{"compound": "KCuS", "space_group": "P-6m2", "method": "r2SCAN meta-GGA", "remark": "doubtful: two programs disagree under PBEsol", "directionally averaged lattice thermal conductivity κL at 300 K [W/(m K)]": 4.262, "direction-averaged lattice contribution to the thermal conductivity at 300 K with every element isotopically pure [W/(m K)]": 4.355}
{"compound": "TaMnCoAl", "space_group": "F-43m", "system": "at a pressure of 1.5 GPa", "method": "PET-OMat-S+D3(BJ) (machine-learned potential)", "directionally averaged lattice thermal conductivity κL at 300 K [W/(m K)]": 30.72, "direction-averaged lattice contribution to the thermal conductivity at 300 K with every element isotopically pure [W/(m K)]": 30.72}
{"compound": "B3N2P", "space_group": "C222", "system": "at a pressure of 1.5 GPa", "method": "PET-MAD-S 1.6 (machine-learned potential)", "directionally averaged lattice thermal conductivity κL at 300 K [W/(m K)]": 62.68, "direction-averaged lattice contribution to the thermal conductivity at 300 K with every element isotopically pure [W/(m K)]": 65.27}
{"compound": "ordered Ga0.5Al0.5N", "space_group": "P3m1", "method": "DFT (PBEsol)", "remark": "doubtful: two programs disagree under PBEsol", "directionally averaged lattice thermal conductivity κL at 300 K [W/(m K)]": 173.7, "phonon thermal conductivity along the c-axis at 300 K [W/(m K)]": 124.0, "direction-averaged lattice contribution to the thermal conductivity at 300 K with every element isotopically pure [W/(m K)]": 186.3}
{"compound": "In2SSe2", "space_group": "Imm2", "method": "r2SCAN meta-GGA", "remark": "doubtful", "directionally averaged lattice thermal conductivity κL at 300 K [W/(m K)]": 3.655, "direction-averaged lattice contribution to the thermal conductivity at 300 K with every element isotopically pure [W/(m K)]": 3.698}
{"compound": "Mg2ZnN2", "space_group": "I4/mmm", "system": "+1% strain applied along the [100] axis", "method": "r2SCAN meta-GGA", "directionally averaged lattice thermal conductivity κL at 300 K [W/(m K)]": 16.74, "lattice thermal conductivity perpendicular to the c axis at 300 K [W/(m K)]": 14.63, "phonon thermal conductivity along the c-axis at 300 K [W/(m K)]": 20.98, "direction-averaged lattice contribution to the thermal conductivity at 300 K with every element isotopically pure [W/(m K)]": 17.80}
{"compound": "Cd3HgSe3Te", "space_group": "P3m1", "method": "PET-MAD-S 1.6 (machine-learned potential)", "directionally averaged lattice thermal conductivity κL at 300 K [W/(m K)]": 1.519, "lattice thermal conductivity perpendicular to the c axis at 300 K [W/(m K)]": 1.593, "phonon thermal conductivity along the c-axis at 300 K [W/(m K)]": 1.371, "direction-averaged lattice contribution to the thermal conductivity at 300 K with every element isotopically pure [W/(m K)]": 1.529}
{"compound": "calcium titanate-type magnesium aluminum oxide", "expt.": "MgAl2O4 (Fd-3m): thermal conductivity 15 W/(m K) (ceramic)", "method": "PET-OMAD-S (machine-learned potential)", "directionally averaged lattice thermal conductivity κL at 300 K [W/(m K)]": 13.23, "direction-averaged lattice contribution to the thermal conductivity at 300 K with every element isotopically pure [W/(m K)]": 13.39}
{"compound": "4H-SnS2", "space_group": "P63mc", "expt.": "SnS2 (P-3m1): thermal conductivity 3.45 W/(m K) (nanostructure, 16 nm, in the basal plane, 295 K, microfabricated thermoelectric measurement platform)", "method": "r2SCAN+D3(BJ)", "directionally averaged lattice thermal conductivity κL at 300 K [W/(m K)]": 10.93, "lattice thermal conductivity perpendicular to the c axis at 300 K [W/(m K)]": 15.38, "phonon thermal conductivity along the c-axis at 300 K [W/(m K)]": 2.037, "direction-averaged lattice contribution to the thermal conductivity at 300 K with every element isotopically pure [W/(m K)]": 11.18}
{"compound": "Mg3SSe2", "space_group": "Immm", "system": "+1% (001) biaxial strain", "method": "PET-OMat-S (machine-learned potential)", "directionally averaged lattice thermal conductivity κL at 300 K [W/(m K)]": 4.079, "direction-averaged lattice contribution to the thermal conductivity at 300 K with every element isotopically pure [W/(m K)]": 4.121}
{"compound": "AlB2N2P", "space_group": "I-4m2", "system": "-3% strain applied along the [110] axis", "method": "PET-OMAD-S+D3(BJ) (machine-learned potential)", "directionally averaged lattice thermal conductivity κL at 300 K [W/(m K)]": 76.22, "lattice thermal conductivity perpendicular to the c axis at 300 K [W/(m K)]": 82.34, "phonon thermal conductivity along the c-axis at 300 K [W/(m K)]": 63.98, "direction-averaged lattice contribution to the thermal conductivity at 300 K with every element isotopically pure [W/(m K)]": 78.33}
{"compound": "Mg2ZnO3", "space_group": "P4/nmm", "method": "PET-OMat-S (machine-learned potential)", "directionally averaged lattice thermal conductivity κL at 300 K [W/(m K)]": 9.260, "lattice thermal conductivity perpendicular to the c axis at 300 K [W/(m K)]": 9.826, "phonon thermal conductivity along the c-axis at 300 K [W/(m K)]": 8.128, "direction-averaged lattice contribution to the thermal conductivity at 300 K with every element isotopically pure [W/(m K)]": 9.457}